DFT results

- K3Nb3V2O14 (P-3m1): r2SCAN+rVV10, harmonic lowest zone-center optical phonon frequency from r2SCAN (imaginary modes shown as negative) -115 cm^-1, r2SCAN maximum zone-center phonon frequency without the nonanalytic correction 1026 cm^-1, min. cell-doubling phonon freq. (r2SCAN, imaginary as negative) -114 cm^-1, largest-magnitude imaginary frequency in the r2SCAN phonon spectrum (shown as negative, 0 if none) -115 cm^-1, max. phonon freq. (r2SCAN) 1048 cm^-1
- Pt2NiFe5 (No. 115): r2SCAN formation energy per atom -0.2 eV per atom
- Be3CH2 (No. 189): r2SCAN formation energy per atom 0.1 eV per atom
- CrTlCs2F6 (No. 225): PBE site magnetic moment (max.) 2.39 μB, magnetic polarization J 0.00 T, magnetic energy difference ΔE = E_other − EFM (lowest-energy other order) 0.0 meV per magnetic atom
- MoTaSr2O6 (No. 87): r2SCAN+U formation energy per atom -3.1 eV per atom
- Th2BiON (No. 119): r2SCANh calculated E_gap 1.1 eV
- K2Eu2Ti3O10 (I4/mmm): r2SCAN site magnetic moment (max.) 6.16 μB, magnetic polarization J 0.64 T, magnitude of the spin polarisation of the Fermi-level density of states 100 %, magnetic energy difference ΔE = E_other − EFM (lowest-energy other order) 19 meV per magnetic atom
- GaLiSi2N4 (No. 31): HSE06 formation energy with respect to competing phases 43 meV atom⁻¹
- Ce3ThO8 (Cmmm): r2SCAN G-modulus 81 GPa, Young's modulus (Y) 213 GPa
- Be2ZnN2 (No. 44): r2SCAN magnetic moment 0.0 μB/atom
- chalcopyrite NaPN2 (I-42d): HSE06 formation energy per atom -0.7 eV per atom
- CuLi3F6 (No. 148): r2SCAN formation energy per atom -2.6 eV per atom
- Au2PdCs4 (No. 122): PBE V/N 46 Å³/atom
- Cr5Rb3O10 (No. 8): r2SCAN+rVV10 (remark: the magnetic order is undecided) site magnetic moment (max.) 2.17 μB, magnetic polarization J 0.62 T, magnitude of the spin polarisation of the Fermi-level density of states 100 %, magnetic energy difference ΔE = E_other − EFM (lowest-energy other order) 0.0 meV per magnetic atom
- HgAgAsSe3 (No. 9): r2SCAN+rVV10 bulk modulus 35 GPa
- Ag5F3 (No. 155): HSE06 formation energy per atom -0.8 eV per atom
- Ni4MoV (No. 47): r2SCAN magnetic moment 0.0 μB/atom
- BiNa3O3 (No. 2): PBE formation energy per atom -1.4 eV per atom
- LuIr3B (Pm-3m): PBE mass per unit volume 17.15 g/cm3, formation energy with respect to competing phases -9 meV atom⁻¹, cohesive energy 7.14 eV per atom, Fermi-level density of states 0.49 per eV per atom
- UPtAs (P63mc): r2SCAN V/N 21 Å³/atom
- VTiO4 (No. 65): r2SCAN+U mass per unit volume 4.45 g/cm3, formation energy with respect to competing phases 20 meV atom⁻¹
- RhMn3Sc2 (No. 63): r2SCAN mass per unit volume 6.00 g/cm3, formation energy with respect to competing phases 19 meV atom⁻¹, cohesive energy 4.28 eV per atom, Fermi-level density of states 0.77 per eV per atom
- Bi3EuCaLi5 (No. 107): r2SCAN+rVV10 V/N 24 Å³/atom
- CoLiNaS2 (No. 156), transition: Néel: r2SCAN linear response Weiss constant θ from linear-response Jij -300 K
- Al3AuZr2 (No. 166): r2SCAN magnetic moment 0.1 μB/atom
- Au2NaCs (No. 122): r2SCAN mass per unit volume 6.59 g/cm3, cohesive energy 2.30 eV per atom
- FeMn2Te3 (No. 59): r2SCAN+rVV10 mass per unit volume 5.47 g/cm3, formation energy with respect to competing phases 54 meV atom⁻¹, cohesive energy 3.59 eV per atom
- hcp elemental cadmium (No. 194): r2SCAN V/N 22 Å³/atom [experiment: volume 21.59 Å³/atom (diffraction)]
- ZnCaBaP2 (No. 36): LAK formation energy per atom -1.1 eV per atom
- CdTl2GeTe4 (No. 121): HSEsol calculated smallest valence-to-conduction band separation at the same k-point 0.65 eV, mass per unit volume 7.43 g/cm3, formation energy with respect to competing phases -21 meV atom⁻¹
- AlICl6 (No. 12): r2SCAN+D4 V/N 31 Å³/atom [experiment: AlICl6 (P21): volume 28.75 Å³/atom (diffraction)]
- Cr2CaCl6 (No. 2): r2SCAN+rVV10 magnetic moment 0.0 μB/atom